{"compound": "MgY2", "space_group": "I4/mmm", "system": "+0.75% biaxial strain in the (100) plane", "method": "MEAM (force field)", "volume [Å³ per atom]": 29.1}
{"compound": "Pt5Mo", "space_group": "P-62m, no. 189", "method": "AM05", "remark": "doubtful: it includes the strain energy of another functional's geometry", "formation energy [eV per atom]": -0.18}
{"compound": "Ge3H12AlN", "space_group": "R3m, no. 160", "method": "GW (G₀W₀@HSE06)", "calculated smallest direct gap [eV]": 7.193}
{"compound": "Ni5Sc", "space_group": "P6/mmm, no. 191", "experimental value": "volume 12.34 Å³/atom (diffraction)", "method": "DFT-PBEsol", "volume [Å³ per atom]": 12.3}
{"compound": "CO", "space_group": "Pnma, no. 62", "system": "at 1 gigapascals", "method": "DFT (LDA)", "mean electron effective mass [electron masses]": 1.29}
{"compound": "Mn2FeCoC4", "space_group": "I-4", "method": "BEEF-vdW", "net magnetic moment [μB per atom]": 0.13}
{"compound": "Sn6NiCo5", "space_group": "Cmmm, no. 65", "method": "PET-OMat-S (machine-learned potential)", "volume [Å³ per atom]": 15.7}
{"compound": "NbFeO4", "space_group": "P-1, no. 2", "method": "DFT (r2SCAN)", "net magnetic moment [μB per atom]": 0.00}
{"compound": "AgSn", "space_group": "P6/mmm", "method": "vdW-DF-cx", "remark": "doubtful: it includes the strain energy of another functional's geometry", "formation energy [eV per atom]": 0.09}
{"compound": "Li2BaNb2O7", "space_group": "I4/mmm", "method": "DFT-PBEsol", "volume [Å³ per atom]": 11.9}
{"compound": "Bi4Pt3La3", "space_group": "I-43d, no. 220", "system": "(001) in-plane biaxial strain of +2%", "method": "DFT (r2SCAN)", "volume [Å³ per atom]": 27.3}
{"compound": "SnIrMnZr", "space_group": "F-43m, no. 216", "system": "in the TiMnIrSn lattice", "method": "MACE-MPA-0 (machine-learned potential)", "longitudinal speed of sound in a polycrystal [km/s]": 5.167, "transverse speed of sound in a polycrystal [km/s]": 2.061, "elastic Debye temperature [K]": 278.2}
{"compound": "Bi3SbV4O16", "space_group": "P2, no. 3", "system": "(100) in-plane biaxial strain of +0.8%", "method": "revM06", "calculated band gap [eV]": 4.87}
{"compound": "Fe5Ti", "space_group": "F-43m, no. 216", "method": "DFT-PBEsol", "elastic constant C44 [GPa]": 114.0, "largest spin moment on one atom [μB]": 2.818, "Poisson's ratio (Hill average)": 0.280, "longitudinal speed of sound in a polycrystal [km/s]": 6.429, "transverse speed of sound in a polycrystal [km/s]": 3.555, "elastic Debye temperature [K]": 517.9}
{"compound": "Pt3Co", "space_group": "P4/nmm, no. 129", "experimental value": "Pt3Co (Pm-3m): volume 14.06 Å³/atom (diffraction)", "method": "DFT-PBEsol", "volume [Å³ per atom]": 14.0}
{"compound": "Pt3Re", "space_group": "P63/mmc, no. 194", "method": "DFT-PBEsol", "shear modulus (Hill average) [GPa]": 117.3, "Young's modulus (Hill average) [GPa]": 313.3, "elastic constant C11 [GPa]": 490.0, "elastic constant C12 [GPa]": 236.6, "elastic constant C13 [GPa]": 216.1, "elastic constant C33 [GPa]": 535.3}